Calculated properties

Crystal  Symmetry  System  Theory  Remark  Highest zone-center phonon frequency [cm-1]  measured
PbTi$_2$SnO$_6$  P4/mmm  -  PBEsol  without LO-TO splitting  772  -
ordered In$_{0.25}$Ga$_{0.75}$Se$_{0.75}$S$_{0.25}$  P3m1  (0001)-plane biaxial strain: +2%  PET-OMat-S+D3(BJ) (machine-learned potential)  without LO-TO splitting  298  -
ordered Si$_{0.5}$Ge$_{0.25}$Sn$_{0.25}$  Pm  (010)-plane biaxial strain: +4.5%  r²SCAN  without LO-TO splitting  411  -
YScCoNi  Pmc2$_1$  -  SevenNet-0 (machine-learned potential)  doubtful: it relaxed to a cell whose proportions differ from the given one's by over 8%; without LO-TO splitting  222  -
CdI$_2$  -  sheet  PBE  without LO-TO splitting  139  -
ScInAl$_2$O$_6$  P$\bar{3}$m1  -  PBEsol  without LO-TO splitting  774  -
ordered Hg$_{0.5}$Zn$_{0.5}$S$_{0.5}$Te$_{0.5}$  P3m1  -  MACE-MPA-0 (machine-learned potential)  without LO-TO splitting  239  -
rutile-type IrO$_2$  -  (001)-plane biaxial strain: +0.75%  MACE-MPA-0 (machine-learned potential)  without LO-TO splitting  643  unstrained IrO2 (rutile, P42/mnm): highest zone-centre phonon = 752 cm⁻¹ (Raman scattering)